Simulation summary

Within hybrid DFT (HSE06), a neutral W_Mo center in a sheet of WMo₂S₆ (tungsten molybdenum sulfide) (36-atom simulation cell) is found to have a valence band maximum below the vacuum level of 6.3 eV. Within DFT (r2SCAN), a (110)-oriented surface of tetragonal TaAs (tantalum arsenide) (I4₁md, tetragonal) (7.3 Å thin film) is found to have a specific surface energy of 2.0 J m-2. trigonal Hg₂ZnS₂Se (P3m1, trigonal) was studied in Stillinger-Weber (force field), where its c44 equals 23.88 GPa, its VRH Poisson's ratio equals 0.336, its polycrystalline P-wave velocity equals 3.862 km s⁻¹, its aggregate shear-wave velocity VS equals 1.921 km s⁻¹ and its ΘD (elastic) equals 221.8 K. A two-dimensional crystal of alpha-SnO (P4/nmm, tetragonal) (2L) was studied in DFT (LDA), where its conduction band minimum below the vacuum level equals 3.6 eV. Experimentally, SnO (P4/nmm) has an electron affinity of 3.8 eV (printed film about 4 nm thick, UPS). tetragonal SrRu₂As₂ (strontium ruthenium arsenide) (I4/mmm, tetragonal) was studied in DFT-PBEsol, where its atomic volume equals 19 Å³/atom. Within DFT (r2SCAN), rhombohedral NaCrSe₂ (sodium chromium selenide) (R3̄m, rhombohedral) is found to have a lattice parameter along the a axis of 3.760 angstrom and a c-axis length of 20.30 angstrom. As measured, it has a = 3.71, c = 20.29 Å (NaHF2 type, hexagonal axes). Within DFT-PBEsol, a (001) thin film of RuCoSi₂ (ruthenium cobalt silicide) (~9 Å thick, outermost Ru replaced by Pd) is found to have a mean distance to the closest neighbouring atom of 2.339 angstrom, a thickness between the outermost atoms of 7.621 angstrom and a dNN between a substituted site and the rest of the film of 2.377 angstrom. Within PET-OMat-S (machine-learned potential), NiPt (R-3m) is found to have an atomic volume of 13 Å³/atom. Within r2SCAN+rVV10, the (110) cubic ZnS surface (9.5 Å thin film) is found to have a valence band maximum below the vacuum level of 6.3 eV. Experimentally, the (110) surface of ZnS (F-43m) has an ionisation energy of 7.5 eV ((110) face, photoemission). Within DFT-PBE, the (110) orthorhombic MgCO₃ surface (Pnma, orthorhombic) (7.0 Å thin film) is found to have a valence band maximum below the vacuum level of 6.5 eV. Within DFT-PBE, the (112̄0) rhombohedral BaSrCuO₂Br surface (R3m, rhombohedral) (4.1 Å thin film) is found to have a specific surface energy of 0.5 J m-2. Within DFT-PBEsol, Co (Fm-3m) is found to have a net magnetic moment μ of 1.6 μB/atom. In experiments on it, the saturation moment per atom is 1.7 μB (fcc, approximate value). A N_O center (4-fold site) in tetragonal KNb₄O₅F (P4/mmm, tetragonal) (1 out of 15) was studied in DFT (r2SCAN), where its electronic DOS in a window of about ±0.4 eV centered on the Fermi energy equals 0.249 states/eV per atom. A Ge_C center in orthorhombic WC (tungsten carbide) (Immm, orthorhombic) ((110)-oriented, in-plane biaxial strain of -1.5%, 1 of 16 sites doped) was studied in DFT (r2SCAN), where its electronic DOS in a window of about ±0.4 eV centered on the Fermi energy equals 0.453 states/eV per atom. A (110)-oriented surface of cubic CdO (cadmium oxide) (F4̄3m, cubic) (10.9 Å thin film) was studied in hybrid DFT (HSE06), where its computed band gap equals 1.5 eV. When bulk CdO (Fm-3m) is measured, the optical gap is 2.3 eV. The (110) surface of FeCoNi2 (Pmm2) (8.1 Å film) was studied in DFT-PBE, where its net magnetic moment μ equals 1.4 μB/atom. tetragonal ordered CoNiAl₁.₅In₀.₅ (I4mm, tetragonal) was studied in RPBE (remark: doubtful: it includes the strain energy of another functional's geometry), where its formation energy referenced to the P4/mmm phases of CoNiIn₂ and CoNiAl₂ equals 51.21 meV/atom. Within PBE0@PBE, the (100) monoclinic TeSe₅ surface (C2, monoclinic) (5.3 Å thin film) is found to have a conduction band minimum below the vacuum level of 5.0 eV. Within DFT-PBE, the (010) surface of HfZrO4 (Pc) (10.6 Å film) is found to have a computed band gap of 4.0 eV. orthorhombic ordered HfSn₀.₅Ge₀.₅O₄ (Immm, orthorhombic) was studied in DFT (LDA), where its electron band mass equals 0.33 m₀. Within DFT (LDA), PtTe2 (C2/m) is found to have an atomic volume of 24 Å³/atom. Experimentally, PtTe2 (P-3m1) has a volume of 24.43 Å³/atom (diffraction). triclinic ordered Sr₀.₅Ca₀.₅MgO₄ (P1̄, triclinic) was studied in DFT-PBEsol, where its density ρ equals 3.673 g/cm3, its mean distance to the closest neighbouring atom equals 1.726 angstrom, its lattice parameter along the a axis equals 5.033 angstrom, its cell length b equals 5.161 angstrom, its c-axis length equals 5.297 angstrom and its average distance between Ca and its 6 nearest neighbours equals 2.330 angstrom. Within DFT-PBEsol, the (111) surface of CdPt3 (Pm-3m) (9.2 Å film) is found to have an electronic DOS in a window of about ±0.2 eV centered on the Fermi energy of 0.977 states/eV per atom. Within PET-OMAD-S (machine-learned potential), InGa2PSbAs (P1) is found to have a formation energy referenced to the Imm2 phases of InGa₂PAs₂ and InGa₂PSb₂ of 7.769 meV/atom.